Calculated properties

DFT-LDA predicts that Ba3Mg2As4 [C2/m] (at 3 GPa) has a computed band gap of 0.00 eV.

HSE06 hybrid DFT gives MgYSn₂ [P4/mmm] (sheared by +0.75% between the [001] and [110] axes) a computed band gap of 0.00 eV.

HSE06 hybrid DFT predicts that Ce2N2S [P-3m1] has a computed band gap of 2.05 eV.

HISS+SOC gives Sc3GeTe2 [P-3m1] a computed band gap of 0.00 eV.

HSE12 gives Mg₂SiO₄ [P3̄m1] (ε = +2.4% along [11̄00], all other strain components zero) a computed band gap of 7.03 eV. Experimentally, unstrained Mg2SiO4 (forsterite, Pnma) has a band gap of 8.7 eV (300 K, normal-incidence specular reflectance).

r2SCAN+D3(BJ) gives ordered Cd₀.₅Zn₀.₅S₀.₅Se₀.₅ [Pm] a computed band gap of 1.50 eV. Measurements on Cd0.5Zn0.5S0.5Se0.5 (wurtzite, P63mc) find a band gap of 2.43 eV (film, 300 K, optical transmission).

HSE06 hybrid DFT gives MgCd3SeTe3 [Pmm2] a computed band gap of 1.74 eV.

HSE12 predicts that GeGa₂O₄ [Ama2] has a computed band gap of 5.06 eV.